Simulation summary

Compound	Space group	Case	Theory	Theoretical electronic band gap [eV]	measured
Cu2Si	R-3m	-	r²SCAN	0.00	-
MgZr2Sn	P4/mmm	-	HSE	0.00	-
Ta2WVC2	Pm	-	HISS	0.00	-
Cd2MgZn3Te6	P1	-	GGA-PBEsol	1.09	-
LiO	P-6m2	-	CAM-B3LYP	7.58	LiO (P63/mmc): optical gap 3.0 eV (powder, 295 K, UV/Vis diffuse reflectance)
AlTi2W	P4_2/mmc, No. 131	fixed WMo2Al cell	r²SCAN	0.00	-
ordered CdBeS1.5Se0.5	Amm2, No. 38	-	r²SCAN	2.02	-
CdGeK2S4	C2, No. 5	fixed K2CdSnS4 cell	HSE	3.26	-